Simulation summary

| formula | symmetry | case | experiment | theory | calculated VBM–CBM gap [eV] |
|---|---|---|---|---|---|
| PbSnCa2AsP | P4mm | under biaxial strain of +3% in the (001) plane, other dimensions fixed | - | HSE06 | 0.00 |
| wurtzite-derived Zn2PN3 | - | under biaxial strain of -1% in the (001) plane | unstrained Zn2PN3 (Cmc21): band gap 4.2 eV (powder, N K-edge X-ray emission and absorption spectroscopy) | TASK | 3.84 |